{"formula": "ZrMo6S8", "sg": "P-1", "xc": "r2SCAN", "G [GPa]": 46, "modulus of elasticity [GPa]": 118}
{"formula": "AuSi2Sb3", "sg": "Cc", "xc": "r2SCAN", "G [GPa]": 28, "modulus of elasticity [GPa]": 72}
{"formula": "PdGeSe", "sg": "Pca21", "xc": "r2SCAN", "G [GPa]": 56, "modulus of elasticity [GPa]": 143}
{"formula": "KNa5AlAs3", "sg": "P-1", "xc": "r2SCAN", "G [GPa]": 15, "modulus of elasticity [GPa]": 37}
{"formula": "RhSn", "sg": "P6/mmm", "xc": "r2SCAN", "G [GPa]": 78, "modulus of elasticity [GPa]": 198}
{"formula": "CsPt9AgSiSb2", "sg": "Amm2", "xc": "r2SCAN", "G [GPa]": 40, "modulus of elasticity [GPa]": 103}
{"formula": "O3-lithium titanium disulfide", "xc": "r2SCAN", "G [GPa]": 46, "modulus of elasticity [GPa]": 112}
{"formula": "Au3Si4P4H", "sg": "R3m", "xc": "r2SCAN", "G [GPa]": 32, "modulus of elasticity [GPa]": 83}
{"formula": "PuWO6", "sg": "R-3", "xc": "r²SCAN+U", "G [GPa]": 44, "modulus of elasticity [GPa]": 92}
{"formula": "MoTc6Ni", "sg": "P-6m2", "xc": "PBEsol", "G [GPa]": 124, "modulus of elasticity [GPa]": 328}
{"formula": "ordered CsGe0.5Si0.5", "sg": "I-4c2", "xc": "r2SCAN", "G [GPa]": 8, "modulus of elasticity [GPa]": 21}
{"formula": "TlCu3In6SiTe13", "sg": "P1", "xc": "r2SCAN", "G [GPa]": 13, "modulus of elasticity [GPa]": 34}
{"formula": "WMoO6", "sg": "P-1", "xc": "r2SCAN", "G [GPa]": 41, "modulus of elasticity [GPa]": 91}
{"formula": "ZnNiO2", "sg": "P4/mmm", "xc": "r²SCAN+U", "G [GPa]": 93, "modulus of elasticity [GPa]": 241}
{"formula": "Bi2FeScO6", "sg": "P21", "xc": "r²SCAN+U", "G [GPa]": 54, "modulus of elasticity [GPa]": 136}
{"formula": "La8As2O8Se", "sg": "C2/m", "xc": "r²SCAN+rVV10", "G [GPa]": 25, "modulus of elasticity [GPa]": 66}
{"formula": "Cu2Zn2Ga", "sg": "P3m1", "xc": "r2SCAN", "G [GPa]": 54, "modulus of elasticity [GPa]": 140}
{"formula": "TiNb2C3", "sg": "Immm", "xc": "r2SCAN", "G [GPa]": 215, "modulus of elasticity [GPa]": 519}
{"formula": "PbSn", "sg": "Immm", "xc": "r²SCAN+rVV10", "G [GPa]": 23.3, "modulus of elasticity [GPa]": 60.6}
{"formula": "Pr2MgSn4", "sg": "Pnma", "xc": "PBEsol", "G [GPa]": 28, "modulus of elasticity [GPa]": 72}
{"formula": "NaLiTlBi", "sg": "F-43m", "xc": "r²SCAN+rVV10", "G [GPa]": 13, "modulus of elasticity [GPa]": 35}
{"formula": "beryllium silicate", "sg": "I-42m", "measured": "Be2SiO4 (R-3): shear modulus = 98.9 GPa (isotropic average of measured elastic constants)", "xc": "r2SCAN", "G [GPa]": 103, "modulus of elasticity [GPa]": 253}
{"formula": "La2Cu3Ga5", "sg": "P4mm", "xc": "r2SCAN", "G [GPa]": 47, "modulus of elasticity [GPa]": 120}
{"formula": "Ag2ZnSiO4", "sg": "I-4", "xc": "r2SCAN", "G [GPa]": 15, "modulus of elasticity [GPa]": 43}